When ordered ZnS₀.₈Se₀.₂ (Cm, no. 8) is calculated with SevenNet-0 (machine-learned potential), the volume is 21 Å³ per atom.
We ran hybrid DFT (HSE06) on BaSrPt₂Ge₆ (Amm2, no. 38) (-1.5% [001] uniaxial strain) and found that its volume is 21 Å³ per atom.
When Ruddlesden-Popper dibarium stannate (I4/mmm, no. 139) (-0.8% isotropic strain within the (001) plane) is calculated with TM, the volume is 16 Å³ per atom. When unstrained Ba2SnO4 (I4/mmm) is measured, the volume is 16.17 Å³/atom (diffraction).
We ran DFT (LDA) on RuPtZnAl (F-43m, no. 216) and found that its volume is 13 Å³ per atom.
We ran DFT-PBEsol on Ba₂Mn₄PbGe₃ (Amm2, no. 38) and found that its volume is 21 Å³ per atom.
We ran DFT-PBEsol on YBO2Se (Cmc21) and found that its volume is 19 Å³ per atom.
When Sr3Be3SbAs2H3 (R3) is calculated with DFT (r2SCAN), the volume is 17 Å³ per atom.
When Rb₂LiBi (Cmcm, no. 63) is calculated with PET-OMat-S (machine-learned potential), the volume is 43 Å³ per atom.
We ran hybrid DFT (HSE06) on Ti2RhZn (Fm-3m) and found that its volume is 15 Å³ per atom.
We ran TM on CdZrAg (P6₃/mmc, no. 194) and found that its volume is 19 Å³ per atom.
When zirconium(IV) telluride (R-3m, no. 166) (+2.4% [11-20] uniaxial strain) is calculated with HSE06+D3(BJ), the volume is 29 Å³ per atom.
We ran DFT (r2SCAN) on ordered Hg₀.₅Zn₀.₅S (P3m1, no. 156) and found that its volume is 23 Å³ per atom.
We ran vdW-DF2 on Cu₅NiSn₂ (I4/mmm, no. 139) and found that its volume is 16 Å³ per atom.
We ran DFT-PBEsol on L12 Cu₃Ag (Pm-3m, no. 221) and found that its volume is 13 Å³ per atom.
When Sr₂Ru₄Si₂AsP (Amm2, no. 38) is calculated with MS1, the volume is 18 Å³ per atom.
We ran MS0 on Sr2Au (P-3m1) and found that its volume is 43 Å³ per atom.
We ran MACE-MPA-0 (machine-learned potential) on MgGeAs₂O₈ (C2/m, no. 12) and found that its volume is 12 Å³ per atom.
When K₂CaZrS₄ (P2/m, no. 10) is calculated with optB86b-vdW, the volume is 24 Å³ per atom.
When ordered CdTe₀.₂₅Se₀.₇₅ (Pm-3m, no. 221) is calculated with PET-OMat-S (machine-learned potential), the volume is 25 Å³ per atom.
We ran hybrid DFT (HSE06) on Hg2GeSiAs4 (I-4) (+1% uniaxial strain along [001]) and found that its volume is 25 Å³ per atom.
We ran SCAN+rVV10 on α-stannous sulfide (+3% isotropic strain within the (001) plane) and found that its volume is 25 Å³ per atom. When unstrained SnS (Pnma) is measured, the volume is 24.54 Å³/atom (diffraction).
We ran DFT-PBEsol on Mg₂ZrO₄ (C2/m, no. 12) and found that its volume is 13 Å³ per atom.
We ran SOGGA on ordered Ga₀.₅Al₀.₅P (R-3m, no. 166) (+2% isotropic strain within the (0001) plane) and found that its volume is 21 Å³ per atom.
When strontium zirconium trioxide (R-3c, no. 167) is calculated with TPSS, the volume is 14 Å³ per atom. In experiments on SrZrO3 (Pnma), the volume is 13.79 Å³/atom (diffraction).